Simulation summary

Compound  Space group  Case  Functional  Remark  Result  experiment
Mn2FeTaO6  R3, #146  -  PBE+U  -  maximum site-projected spin moment 4.600 μ_B  -
HfTa  P4/mmm  on the lattice of NbTa  LDA  -  DOS within ~0.2 eV of E_F 1.360 states/eV per atom  -
Sr2ScNbO6  P4/mmm, #123  -  LAK  -  cell volume per atom 13.8 Å^3/atom  -
Ge2MoCrSe6  -  nanosheet  GGA-PBE  not the ground state  E_vac − E_CBM 5.00 eV  -
Mo4GaTe8  F-43m, #216  (001) plane strained biaxially by +1%  PET-OMat-S (machine-learned potential)  -  strain-induced change in total energy 1.874 meV/atom; average of the two in-plane principal stresses (tension taken as positive) 1.074 GPa  -
Al3As2Sb  P3m1, #156  -  GGA-PBEsol  -  bulk modulus K 64 GPa  -
anhydrous magnesium sulfate (MgSO4)  Cmcm, #63  -1.5% [010] uniaxial strain  PET-MAD-S 1.6 (machine-learned potential)  -  strain-induced change in total energy 0.932 meV/atom; axial stress under uniaxial loading (tensile positive) -1.810 GPa  -
YScTa2O8  P2, #3  +1.5% [100] uniaxial strain  LDA  -  strain-induced change in total energy 1.514 meV/atom; axial stress under uniaxial loading (tensile positive) 2.974 GPa  -
Hg2Zn4Se3Te3  P3m1  -  LDA  -  cell volume per atom 26.2 Å^3/atom  -
Cd2SSe  I212121, #24  (001) plane strained biaxially by +1%  r²SCAN  -  calculated VBM–CBM gap 1.18 eV  -
Sr2AgGaO4  P4/mmm, #123  shear strain of +3% between the [110] and [001] directions  r²SCAN  -  calculated direct gap E_g,dir 2.179 eV  -
CoNi3Ge2Si2  Pm  +0.5% uniaxial strain along [001]  r²SCAN  -  longest Co bond length in the first coordination shell 2.835 Å  -
Cd2SeTe  R3m, #160  -  GGA-PBE  -  Hill shear modulus 13.01 GPa; polycrystalline Young's modulus (Hill) 35.10 GPa; total-energy difference E − E_P3m1 -2.32 meV/atom; VRH Poisson's ratio 0.349; longitudinal wave velocity of the polycrystalline aggregate 3.234 km s⁻¹  -
TiTaMo  Imma, #74  shear strain of +5.4% between the [100] and [001] directions  GGA-PBEsol  -  avg. NN distance r_NN 2.683 Å; minimum first-shell distance around Ti 2.545 Å; longest Ti bond length in the first coordination shell 2.660 Å  -
LuScSi2O7  C2  at 4 GPa  mBJ  -  calculated direct gap E_g,dir 6.210 eV  -
Cs2Sn2Cl3Br3  P4mm, #99  +1.6% [100] uniaxial strain  HSE06@PBE  -  calculated direct gap E_g,dir 1.105 eV  unstrained CsSnCl1.5Br1.5 (alloy, Pm-3m): band gap 2.26 eV (diffuse reflectance)
GeSiO4  P3  P3 order with 62% unlike pairs  SevenNet-0 (machine-learned potential)  -  cell volume per atom 17.1 Å^3/atom  -
aluminum orthoniobate (AlNbO4)  Imm2, #44  ε_biax = +3% in the (001) plane, all other strains zero  HSE06@PBE  -  calculated direct gap E_g,dir 5.609 eV  -
Hg3SeTe2  C222, #21  -  WC  -  cell volume per atom 33.6 Å^3/atom  -
PtPd5Ge2Si  Pm, #6  +1% [100] uniaxial strain  GGA-PBE  -  unit-cell edge length a 6.708 Å; cell length b 3.510 Å; c-axis lattice parameter 6.698 Å; crystallographic density D_x 10.90 g/cm3; avg. NN distance r_NN 2.503 Å; minimum first-shell distance around Si 2.499 Å  -
Ge3SiO8  P2  +1% biaxial strain in the (001) plane, other dimensions held  r²SCAN  -  electron effective mass 0.28 m0  -
IrCo2  Immm, #71  (010) plane strained biaxially by +4.5%  revPBE  -  total magnetic moment per atom 0.00 μB per atom  -
SnSiO4  Pmn21, #31  -  GGA-PBE  -  electron effective mass 0.28 m0  -
In2GaAs2Sb  Cm, #8  -  rSCAN  doubtful: it includes the strain energy of another functional's geometry  ΔE_f -0.32 eV/atom  -
Zr3Si5C8  P3m1, #156  uniaxial [0001] strain of +2%, laterally clamped  r²SCAN  -  electron effective mass 0.87 m0  -
GeTe  -  sheet  LDA  -  E_vac − E_CBM 3.61 eV  -
YBAlN3  P21, #4  -  GGA-PBE  -  calculated direct gap E_g,dir 1.734 eV  -
InPS4  I-4, #82  (100) plane strained biaxially by +1.5%  r²SCAN  without LO-TO splitting  highest optical phonon frequency at Γ 545 cm^-1  -
perovskite-type ErRh3C  -  -  HSE06  -  maximum site-projected spin moment 3.004 μ_B  -
TaV3N4  R-3m  at 1.5 GPa  r²SCAN  -  DOS within ~0.2 eV of E_F 0.754 states/eV per atom  -
Ge5SiN8  I-4, #82  (001) plane strained biaxially by +1.2%  LDA  -  electron effective mass 0.27 m0  -
TiNbN2  P4/mmm, #123  -  revTPSS  -  calculated VBM–CBM gap 0.00 eV  -